Calculated properties

SevenNet-l3i5 (machine-learned potential) gives In3O6Sc in R3 a V/N of 12.9 Å³ per atom.

PET-MAD-S 1.6 (machine-learned potential) gives C2GeSi in P3m1 a V/N of 11.1 Å³ per atom.

PET-OMat-S (machine-learned potential) predicts that Ga5InN6 in C2/m has a V/N of 10.5 Å³ per atom.

SevenNet-l3i5 (machine-learned potential) gives BaCaO6Zr2 in Pm a V/N of 15.1 Å³ per atom.

PET-MAD-S 1.6 (machine-learned potential) gives Br3CaTl in Pm-3m a V/N of 35.7 Å³ per atom.

rev-vdW-DF2 gives As2I2MoW in P-6m2 a V/N of 21.3 Å³ per atom.

PET-OMat-S (machine-learned potential) gives Co9Cu5 in P3m1 a V/N of 11.2 Å³ per atom.

GGA-PBEsol predicts that Pb4SSeTe2 in Pmm2 (+1.6% biaxial strain parallel to (010)) has a V/N of 31.0 Å³ per atom.

PBE+U gives CuInO4Sc2 in P-6m2 a V/N of 13.9 Å³ per atom.

PET-OMat-S (machine-learned potential) gives InN5Sc4 in Immm (+0.8% biaxial strain parallel to (010)) a V/N of 12.0 Å³ per atom.

GGA-PBE predicts that HgTe in F-43m has a V/N of 37.2 Å³ per atom. In experiments on it, the volume is 33.50 Å³/atom (diffraction).

GGA-PBEsol predicts that GeO4Si in Cmmm (+2% biaxial strain parallel to (001)) has a V/N of 8.9 Å³ per atom.

MACE-MPA-0 (machine-learned potential) gives Al4Ti3W9 in C2 (+0.8% biaxial strain parallel to (001)) a V/N of 15.8 Å³ per atom.

GGA-PBEsol predicts that MgO4Ti2 spinel in Fd-3m (-0.8% biaxial strain parallel to (001)) has a V/N of 10.6 Å³ per atom.

GGA-PBE predicts that C3Si5 in P-43m has a V/N of 12.9 Å³ per atom.

rigid-ion Morse (force field) predicts that BaO9Sr2Zr3 in P4/mmm has a V/N of 14.5 Å³ per atom.

GGA-PBEsol predicts that Br2CsISn perovskite in P4/mmm (uniaxial strain ε = -1% along [110]) has a V/N of 41.1 Å³ per atom.

PET-MAD-S 1.6 (machine-learned potential) gives GaIn3N4 in Pm (+1% biaxial strain parallel to (001)) a V/N of 14.6 Å³ per atom.

r²SCAN+rVV10 predicts that Co3FeMnNi3 in P4mm has a V/N of 11.1 Å³ per atom.

r²SCAN+rVV10 gives Pt2Th in Fd-3m a V/N of 19.5 Å³ per atom.

PET-MAD-S 1.6 (machine-learned potential) predicts that Ag2GaAlTe4 in I-4 has a V/N of 30.7 Å³ per atom.

r²SCAN+rVV10 gives P2PbSi in P3m1 (under 2 GPa) a V/N of 24.5 Å³ per atom.

MACE-MPA-0+D3(BJ) (machine-learned potential) predicts that GaAl2BSb4 in Pm has a V/N of 26.0 Å³ per atom.

PET-MAD-S 1.6 (machine-learned potential) gives N5Sc4Y in R-3m (-0.8% biaxial strain parallel to (10-10)) a V/N of 11.8 Å³ per atom.

GGA-PBEsol gives Mg3O4Zn in Pmm2 a V/N of 11.1 Å³ per atom.

revPBE predicts that GeN2Zn in R3m has a V/N of 12.2 Å³ per atom. Experiment gives GeN2Zn (Pna21) a volume of 11.40 Å³/atom (diffraction).

SevenNet-0 (machine-learned potential) gives O2Ti in C222_1 a V/N of 24.7 Å³ per atom. In the lab, O2Ti (P42/mnm) shows a volume of 10.40 Å³/atom (diffraction).

DFT-LDA gives O6SnSr2Ti in I4/m (uniaxial strain ε = -0.75% along [001]) a V/N of 12.2 Å³ per atom.

PBE+U gives CoO4Sb2 in P4_2/mbc a V/N of 16.0 Å³ per atom.

PET-OMAD-S (machine-learned potential) gives 3C-CSi in F-43m (+2% biaxial strain parallel to (111)) a V/N of 10.7 Å³ per atom. In experiments on unstrained CSi (F-43m), the volume is 10.35 Å³/atom (diffraction).

PET-OMat-S (machine-learned potential) gives Hf2IrNbO8 in Cmm2 (uniaxial strain ε = -1.2% along [100]) a V/N of 12.1 Å³ per atom.

GGA-PBEsol gives InAl5N5Sb in P3m1 (+2% biaxial strain in the (0001) plane) a V/N of 13.8 Å³ per atom.